Simulation summary

compound	symmetry	case	experiment	functional	remark	result
SbTe3	C2/m, No. 12	-	-	r²SCAN+rVV10	-	mean Bader charge (Sb) 0.31 e; mean Bader charge (Te) -0.10 e
langbeinite-type K2Mn2(SO4)3	-	-	-	HSE06 hybrid DFT	-	theoretical band gap 6.0 eV
Ba3Au2As4	C2/m, No. 12	-	-	r²SCAN+rVV10	-	states at the Fermi level 0.089 per eV per atom
nchwaningite (Mn2SiO3(OH)2·H2O)	-	-	volume 9.39 Å³/atom (diffraction)	r²SCAN+U+rVV10	-	volume 9 Å³/atom
La2AgInSe5	Pnma, No. 62	-	-	r²SCAN+rVV10	-	electron mass (along b) 0.28 m_e; electron mass (along a) 0.38 m_e; electron mass (along c) 1.3 m_e
K2MgHfTe4	P2/m, No. 10	-	-	r²SCAN+rVV10	-	hole mass (along b) 0.22 m_e; hole mass (at 9° from a) 1.4 m_e; hole mass (at 9° from the normal to the ab plane) 3.7 m_e
Ti4RhIr3	I4/mmm, No. 139	-	-	r2SCAN meta-GGA	-	energy of formation -0.9 eV/atom
TiV3C2P2	P3m1, No. 156	-	-	r2SCAN meta-GGA	-	nearest neighbours (V–C) 2.07 Å; nearest neighbours (Ti–C) 2.12 Å; nearest neighbours (V–P) 2.41 Å
K2LaReO6	Fm-3m	-	-	r²SCAN with spin–orbit coupling	-	valence split off energy 0.018 eV; valence spin splitting 0.00 meV; valence spin splitting coefficient α 0.00 eV Å; conduction spin splitting 0.00 meV; conduction spin splitting coefficient α 0.00 eV Å
BaIrBi2	Cmcm, No. 63	-	-	r²SCAN+rVV10	-	states at the Fermi level 0.46 per eV per atom
NaAg2PO4	I-42m, No. 121	-	-	r²SCAN with spin–orbit coupling	-	valence spin splitting 0.00 meV; conduction spin splitting 0.00 meV
Y(SeO3)F	P2_1/m, No. 11	-	-	HSE06 hybrid DFT	-	theoretical least direct gap 5.60 eV; theoretical band gap with spin-orbit coupling 5.49 eV
ordered CaTe0.8Se0.2	Immm, No. 71	-	-	r²SCAN+rVV10	-	mean Bader basin volume (Ca) 14.6 Å³; mean Bader basin volume (Te) 48.2 Å³; mean Bader basin volume (Se) 41.5 Å³
LiLa2AgO2Se2	P-4m2, No. 115	-	-	r2SCAN meta-GGA	-	electron density of states mass 0.35 m_e; effective density of conduction states at 300 K 5.2e+18 per cm³; distance to the next conduction band 0.41 eV; hole mass 0.77 m_e; hole density of states mass 1.8 m_e; effective density of valence states at 300 K 6e+19 per cm³
Rh6In2Sn3B2	P-62m, No. 189	recoil-free γ-ray resonance absorption by tin-119	-	r2SCAN meta-GGA	-	isomer shift against CaSnO3 or SnO2 (Sn) 1.72 mm/s; quadrupole splitting (Sn) 1.45 mm/s; field gradient Vzz (Sn) -15.8 ×10²¹ V/m²; field gradient's asymmetry (Sn) 0.83
LiCaGe2	Pnma, No. 62	-	-	r2SCAN meta-GGA	-	shear modulus 34.0 GPa; Young's modulus 82.0 GPa; Poisson ratio 0.21; density 3.80 g/cm³; hydrostatic bulk modulus 45.0 GPa; universal anisotropy index 0.52
Hf3GeN	Cmcm	-	-	r2SCAN meta-GGA	-	nearest neighbours (Hf–N) 2.22 Å; nearest neighbours (Hf–Ge) 2.70 Å
WOBr4	I4, No. 79	-	-	r²SCAN+rVV10	-	mean Bader charge (W) 2.43 e; mean Bader charge (O) -1.01 e; mean Bader charge (Br) -0.35 e
Ca3Ni8Pt	R-3m, No. 166	-	-	r2SCAN meta-GGA	-	site moments (Pt) 0.05 μB
NbNiGa	F-43m, No. 216	-	-	r2SCAN meta-GGA	-	electrons per atom (filled shells, Ga 4p) 2.5; band centre from the valence band top (filled shells, Ga 4p) -2.58 eV
Hf3FeAl3Si2	P-62m	-	-	r2SCAN meta-GGA	metallic, and in good metals electrons carry most of the heat	bulk over shear modulus 1.59; longitudinal sound speed 5.53 km/s; transverse sound speed 3.23 km/s; mean sound speed 3.59 km/s; Debye temperature 423 K; minimum lattice thermal conductivity 1.0 W/(m K)
HfTa2Ga	Cmcm	-	-	r2SCAN meta-GGA	-	bulk modulus 160 GPa
Pb2As2O7	C2/m, No. 12	-	-	r2SCAN meta-GGA	-	nearest neighbours (As–O) 1.67 Å; nearest neighbours (Pb–O) 2.46 Å
Ba2Zn4Ga	P2_1/m, No. 11	-	-	r2SCAN meta-GGA	-	states at the Fermi level 0.60 per eV per atom